Simulation summary

| Compound | Space group | Case | Theory | Remark | Result | experiment |
|---|---|---|---|---|---|---|
| ordered Hf0.5Zr0.5O2 | P-4m2 | - | GW (G0W0 from PBE) | - | calculated lowest direct bandgap 5.952 eV | - |
| antimony sulfide | - | two-dimensional crystal, uniaxial strain of +2% in the sheet plane, transverse to the shortest primitive vector | r2SCAN | - | CBM depth below vacuum 4.03 eV | - |
| nickel selenide | Fm-3m | at 3 GPa | r2SCAN | - | mean density of states in a window of roughly ±0.2 eV centred on EF 0.658 states/eV per atom; average vF 7.468 10⁵ m/s | - |
| SrSnS3 | Amm2 | at 1.5 GPa | PET-OMat-S (machine-learned potential) | - | V/N 24.9 Å^3/atom | - |
| chalcopyrite zinc tin phosphide | I-42d | - | CHGNet 0.3.0 (machine-learned potential) | - | shear modulus (VRH average) 11.67 GPa; VRH-averaged elastic modulus E 32.93 GPa; c11 75.22 GPa; c12 54.21 GPa; c13 54.78 GPa; c33 73.43 GPa | - |
| calcium metatantalate | P4_2/mnm | - | PBE | - | calculated lowest direct bandgap 2.718 eV | - |
| Nb2S3Se | P3m1 | - | GFN1-xTB (tight binding) | - | V/N 16.5 Å^3/atom | - |
| SbVC2 | - | two-dimensional crystal | PBEsol | doubtful | IP 5.94 eV | - |
| TaMoN | P4/nmm | under uniaxial strain of -0.8% in the [100] direction | PBE | - | calculated band gap Eg 0.00 eV | - |
| LaH2Cl | P6/mmm | - | PBE | without LO-TO splitting | highest Γ-point phonon frequency 1097 cm-1 | - |
| berlinite AlPO4 | P3121 | - | PBE | - | V/N 13.7 Å^3/atom | volume = 12.86 Å³/atom (diffraction) |
| RuRh3Co2 | C2/m | (001)-plane biaxial strain: +1.2% | SevenNet-l3i5 (machine-learned potential) | - | energy relative to the unstrained structure 4.921 meV/atom; average in-plane stress (tensile positive) 4.804 GPa | - |
| FeCoSi4 | R-3m | +2.4% biaxial strain in the (0001) plane, other dimensions held | PBEsol | doubtful | energy relative to the unstrained structure 17.76 meV/atom | - |
| Ni2AuIn3 | Cccm | at 7.5 GPa | PBEsol | - | mean density of states in a window of roughly ±0.4 eV centred on EF 0.420 states/eV per atom | - |
| Rh | Fm-3m | at 10 GPa | r2SCAN | - | V/N 13.5 Å^3/atom | Rh (Fm-3m) at ambient pressure: volume = 13.75 Å³/atom (diffraction) |
| CuBS2 | I-42d | +0.5% biaxial strain in the (001) plane | PBEsol | - | length of lattice vector a 4.963 Å; lattice constant c 8.974 Å; ρ 4.162 g/cm³; mean nearest-neighbour distance 2.016 Å; minimum first-shell distance around S 1.940 Å; distance from S to its farthest first-shell neighbor 1.940 Å | unstrained CuBS2 (I-42d): a = 5.044, c = 8.947 Å (powder X-ray diffraction) |
| 3R-copper indium oxide | - | (0001)-plane biaxial strain: +2.25% | r2SCAN | - | calculated band gap Eg 0.66 eV | - |
| CSiO4 | I4_1md | under uniaxial strain of -1.2% in the [110] direction | PBEsol | - | V/N 9.5 Å^3/atom | - |
| CsTlF3 | Fm-3m | - | vdW-DF2 | - | calculated lowest direct bandgap 2.125 eV | - |
| BiGaO3 | Pm-3m | - | optB88-vdW | - | Poisson's ratio from the Hill-averaged bulk and shear moduli 0.269; longitudinal wave velocity of the polycrystalline aggregate 5.731 km/s; vt (polycrystal) 3.223 km/s; Debye temperature from elastic wave velocities 466.4 K | - |
| manganese selenide | R-3m | (0001)-plane biaxial strain: -1% | WC | - | calculated band gap Eg 0.43 eV | unstrained MnSe (NaCl type, Fm-3m): band gap = 2.5 eV |
| beta-quartz silica | - | (10-10)-plane biaxial strain: +1.6% | MACE-MPA-0 (machine-learned potential) | - | energy relative to the unstrained structure 4.791 meV/atom; average in-plane stress (tensile positive) 3.419 GPa | - |
| Sc2InN3 | P-3m1 | +2% strain along [0001], no Poisson relaxation | PBEsol | - | hole effective mass (harmonic mean over directions) 0.411 m_e; energy relative to the unstrained structure 5.542 meV/atom; axial stress under uniaxial loading (tensile positive) 7.484 GPa | - |
| Ga5P2As2Sb | I-4m2 | - | PET-OMAD-S (machine-learned potential) | - | lowest optical phonon frequency at Γ (imaginary shown as negative) 51.31 cm-1 | - |
| Au3Cu3Sn5Bi | P3m1 | - | MACE-MPA-0 (machine-learned potential) | - | V/N 22.0 Å^3/atom | - |
| MnPtSb | F-43m | - | HSE06 | - | calculated band gap Eg 0.00 eV | - |
| Ba2PbSn3O9 | P4/mmm | under uniaxial strain of +1% in the [100] direction | SCAN | - | calculated band gap Eg 1.59 eV | - |
| TiReS3Se | P3m1 | -3% biaxial strain parallel to (0001), zero out-of-plane strain | LDA | - | net magnetization 0.00 μ_B/atom | - |
| TiTaMo4 | Amm2 | under uniaxial strain of +2.4% in the [001] direction | AM05 | - | mean density of states in a window of roughly ±0.2 eV centred on EF 0.661 states/eV per atom | - |
| ordered Mg0.25Zn0.75O | I-42m | (001)-plane biaxial strain: -0.75% | rigid-ion Morse (force field) | - | V/N 11.7 Å^3/atom | - |
| ZrSSe | - | two-dimensional crystal, in-plane strain: +1.5%, biaxial | r2SCAN | doubtful | IP 6.30 eV | - |
| YSc2AlN4 | P1 | P1 site ordering, fraction of unlike pairs = 58% | PBEsol | - | ρ 4.771 g/cm³; mean nearest-neighbour distance 2.142 Å; length of lattice vector a 5.473 Å; lattice parameter b 6.323 Å; lattice constant c 6.393 Å | - |